When ordered Mg₀.₇₅Zn₀.₂₅O [C2/m] is calculated with r2SCAN meta-GGA, the atomic volume is 9.4 Å^3/atom.

When tetragonal SiS₂ [I4̄2d] (+1.6% (110) biaxial strain) is calculated with PET-OMAD-S+D3(BJ) (machine-learned potential), the atomic volume is 20.6 Å^3/atom. Measurements on unstrained SiS2 (I-42d) find a volume of 21.34 Å³/atom (diffraction).

When LaRh₂In₃ [P6/mmm] is calculated with HSEsol, the atomic volume is 20.9 Å^3/atom.

When Tl2In3P3S3 [Pm] is calculated with GGA-PBEsol, the atomic volume is 26.9 Å^3/atom.

We ran GGA-PBEsol on MnIrCoGe [F4̄3m] (at a pressure of 12 GPa) and found that its atomic volume is 12.1 Å^3/atom.

When NaMnSe₂ [I4̄m2] is calculated with DFT-LDA, the atomic volume is 22.0 Å^3/atom.

We ran r2SCAN meta-GGA on C [Fd-3m] (-1.5% biaxial strain in the (110) plane) and found that its atomic volume is 5.5 Å^3/atom. Measurements on unstrained C (Fd-3m) find a volume of 5.67 Å³/atom (293 K, diffraction).

When SrCuTeF [P4/nmm] (-2.4% strain applied along the [100] axis) is calculated with DFT-LDA, the atomic volume is 19.0 Å^3/atom.